Simulation summary

At the HSE03 level, MnAgO2 in P63/mmc shows a maximum spin magnetic moment on a single atom of 3.592 μ_B. According to r2SCAN meta-GGA, IrCdSr3O6 in R-3c has a maximum spin magnetic moment on a single atom of 0.428 μ_B. According to r2SCAN meta-GGA, NiKSi2O6 in C2/c has a maximum spin magnetic moment on a single atom of 1.440 μ_B. At the rVV10 level, MnNBr in P-6m2 (at 2 GPa) (remark: not the ground state) shows a maximum spin magnetic moment on a single atom of 4.289 μ_B. At the PBEsol+U level, KMgNiO6I in P312 (+1.2% biaxial strain in the (0001) plane) shows a maximum spin magnetic moment on a single atom of 1.709 μ_B. According to HSE06 hybrid DFT, CrNaSe2 in R-3m has a maximum spin magnetic moment on a single atom of 3.145 μ_B. Measurements on CrNaSe2 (R-3m) find an ordered moment of 2.3 μB (for Cr, neutron diffraction). At the DFT (PBE) level, Mn2STe in Pm shows a maximum spin magnetic moment on a single atom of 3.761 μ_B. According to DFT (PBEsol), nickel(II) orthosilicate in Fd-3m (antiferromagnetic order between adjacent (001) planes) has a maximum spin magnetic moment on a single atom of 1.560 μ_B and an E − E(FM start) of 21.56 meV per Ni atom. When Ni2SiO4 (Pnma) is measured, the ordered moment is 2.03 μB (for Ni, 2 K, neutron powder diffraction).